Task: estimate the PBEsol result for Cl4CsKPd (No. 47) ((001) in-plane biaxial strain of -3%).
Answer: volume 31.0 Å^3/atom

Task: estimate the HSEsol result for delafossite CuO2Y (No. 166).
Answer: calculated smallest direct gap 4.001 eV

Task: estimate the WC result for Al4AsN2P (No. 121).
Answer: volume 15.4 Å^3/atom

Task: estimate the PBEsol result for B2BaCdO5 (No. 5).
Answer: heat of formation -2.35 eV atom⁻¹

Q: What does PBEsol+DMFT give for BiFeLa3 (No. 160)?
A: The largest local d moment surviving at long times in the paramagnet is 0.161 μ_B, the largest instantaneous d-shell moment m_inst is 1.688 μ_B and the mass enhancement m*/m is 1.071.

Q: What does vdW-DF3-opt1 give for AgCaCl6NaPb (No. 146) (remark: doubtful)?
A: The harmonic mean of the directional hole effective masses is 6.074 m0.

Task: estimate the optB88-vdW result for NbAu (P4/nmm).
Answer: volume 17.9 Å^3/atom

Q: What does r²SCAN give for B2Co2La (No. 139) ((001) in-plane biaxial strain of -1%)?
A: The length of lattice vector a is 3.544 Å, the lattice constant c is 10.37 Å, the crystal density is 7.095 g/cm3, the average nearest-neighbor distance ⟨dNN⟩ is 2.182 Å, the shortest La–neighbor distance in the first coordination shell is 3.055 Å and the first-shell La bond distance (max.) is 3.544 Å.
Measurements on unstrained B2Co2La (I4/mmm) find a = 3.61, c = 10.2 Å (polycrystal, powder X-ray diffraction).

Q: What does optB88-vdW give for B2Mn (No. 65) (remark: not the ground state)?
A: The magnetic moment per atom is 0.63 μB/atom.
As measured, B2Mn (P6/mmm) has a saturation moment per atom of 0.19 μB (per Mn atom, corrected for Mn3B4 impurity).

Task: estimate the RPA@PBEsol result for NiRh2W (No. 139) (remark: doubtful: it includes the strain energy of another functional's geometry).
Answer: heat of formation -0.17 eV atom⁻¹

Task: estimate the PBEsol result for LiScRhAs (F-43m) (remark: doubtful).
Answer: εs 29.3

Q: What does PBEsol+DMFT give for Hf2IrMn (No. 225)?
A: The calculated band gap is 0.00 eV.

Q: What does r²SCAN+D3(BJ) give for S3Se2TeTi3 (No. 146) (pressure: 1 GPa)?
A: The dilatation ΔV/V is -2.799 %.

Task: estimate the RPA@r²SCAN result for Au2LaSi2 (No. 139).
Answer: heat of formation -0.60 eV atom⁻¹

Q: What does SevenNet-l3i5 (machine-learned potential) give for zinc-blende CdSe (No. 216) (uniaxial strain ∥ [110]: +1.5%)?
A: The volume is 30.1 Å^3/atom.
When unstrained CdSe (P63mc) is measured, the volume is 28.05 Å³/atom (diffraction).

Task: estimate the SCAN result for GeNaP (No. 160).
Answer: harmonic mean of the directional hole effective masses 0.449 m0

Q: What does r²SCAN give for ordered Ge0.25Si0.75 (No. 122)?
A: The volume is 20.7 Å^3/atom.

Q: What does SevenNet-l3i5 (machine-learned potential) give for ordered Ba0.5Sr1.5Au2Sn (No. 5)?
A: The heat of formation is -0.75 eV atom⁻¹.

Task: estimate the rVV10 result for RhO2F6 (P-1) (at 4 GPa).
Answer: first-shell Rh bond distance (max.) 1.889 Å and dilatation ΔV/V -13.70 %

Task: estimate the HSE06 result for BaCu2Mg (No. 160).
Answer: frequency of the lowest Γ-point optical mode (negative values denote imaginary frequencies) 54.19 cm^-1

Task: estimate the r²SCAN result for ordered Mg0.5Zn0.5Se0.5S0.5 (No. 1) (+2.4% biaxial (001) strain at constant perpendicular cell length).
Answer: εs 9.6

Q: What does BLYP give for Hf2RhZn (Fm-3m)?
A: The mean density of states in a window of roughly ±0.2 eV centred on EF is 0.882 states/eV per atom and the ⟨vF⟩ is 3.790 10⁵ m/s.

Q: What does PET-OMat-S (machine-learned potential) give for MgP2Zn2 (No. 164)?
A: The frequency of the lowest Γ-point optical mode (negative values denote imaginary frequencies) is 95.23 cm^-1, the lattice thermal conductivity at room temperature, averaged over x, y and z is 2.502 W/mK, the lattice thermal conductivity κ⊥ (normal to c) at room temperature is 2.770 W/mK, the κL,c(300 K) is 1.965 W/mK and the mean κ_lat of the monoisotopic crystal at room temperature is 2.524 W/mK.

Q: What does MACE-MPA-0 (machine-learned potential) give for SrSi4O9 (C2)?
A: The volume is 11.3 Å^3/atom.